Computed values

[r2SCAN meta-GGA] perovskite CaRhO3 (Pnma): bulk elastic modulus = 133 GPa
[r2SCAN meta-GGA] Ti3Os4Si (Im-3m): bulk elastic modulus = 279 GPa
[r2SCAN meta-GGA] SiO2 (I-43m): bulk elastic modulus = 20 GPa; vs observed: SiO2 (amorphous, fused silica): bulk modulus 37 GPa (298 K, adiabatic)
[r2SCAN meta-GGA] Hf2Re (Cmcm): bulk elastic modulus = 154 GPa
[r2SCAN meta-GGA] Ti2IrAg2 (I4/mmm): bulk elastic modulus = 140 GPa
[r2SCAN+rVV10] RbGa2Ge (I4/mmm): bulk elastic modulus = 26 GPa
[r2SCAN+D4] TaSe2 (Pmma): bulk elastic modulus = 30 GPa; vs observed: TaSe2 (phase not stated): bulk modulus 44 GPa
[r2SCAN meta-GGA] NaSr4GdYAl(BO3)6 (P1): bulk elastic modulus = 89 GPa
[r2SCAN meta-GGA] CsSc2ThTe2 (P-3m1): bulk elastic modulus = 35 GPa
[r2SCAN meta-GGA] LiGeNbO5 (Pnma): bulk elastic modulus = 105 GPa
[r2SCAN meta-GGA] LaB3C3 (Pm-3n): bulk elastic modulus = 253 GPa
[r2SCAN+U] ZnMo2O4 (Pmma): bulk elastic modulus = 172 GPa
[r2SCAN+rVV10] half-Heusler ZrNiSn: bulk elastic modulus = 136 GPa
[r2SCAN+rVV10] Li6Mg5Ni14Cu4Bi16 (R-3m): bulk elastic modulus = 63 GPa
[r2SCAN+rVV10] Bi3InS6 (R3m): bulk elastic modulus = 36 GPa
[r2SCAN meta-GGA] Zn4GeSiO8 (F-43m): bulk elastic modulus = 201 GPa
[r2SCAN meta-GGA] LiSr2SiB3O9 (P6_3/m): bulk elastic modulus = 166 GPa
[r2SCAN meta-GGA] NbAs (I4_1md): bulk elastic modulus = 172 GPa; vs observed: bulk modulus 180 GPa (tetragonal, high-pressure XRD)
[r2SCAN+rVV10] La4Ga3Si3ClF (R3m): bulk elastic modulus = 70 GPa
[r2SCAN+rVV10] Be4PoTe3 (Pmn2_1): bulk elastic modulus = 59 GPa
[r2SCAN+rVV10] LiNi6I12Br (R-3): bulk elastic modulus = 25 GPa
[r2SCAN+U] CuGeO3 (P2_1/c): bulk elastic modulus = 181 GPa; vs observed: CuGeO3 (orthorhombic, Pmma): bulk modulus 39.5 GPa (hydrostatic pressure medium, high-pressure X-ray diffraction)
[r2SCAN+rVV10] ScZrBi2 (P-3m1): bulk elastic modulus = 76 GPa
[r2SCAN+rVV10] NaAgAl2O4 (Pc): bulk elastic modulus = 109 GPa
[r2SCAN+rVV10] Ru2ZnSn (Fm-3m): bulk elastic modulus = 210 GPa
[r2SCAN meta-GGA] ScPt3 (P6_3/mmc): bulk elastic modulus = 216 GPa
[r2SCAN meta-GGA] Hf5ZrS8 (Pm): bulk elastic modulus = 107 GPa
[r2SCAN meta-GGA] RbZn13 (Fm-3c): bulk elastic modulus = 75 GPa
[DFT (PBEsol)] Hf2Ti4HgC4Cl3 (P-3m1): bulk elastic modulus = 71 GPa
[r2SCAN meta-GGA] PrGa2Al2 (I4/mmm): bulk elastic modulus = 81 GPa
[r2SCAN meta-GGA] La4O4SeS2 (Amm2): bulk elastic modulus = 84 GPa
[r2SCAN+rVV10] Ba2SnP2Te (Pnma): bulk elastic modulus = 21 GPa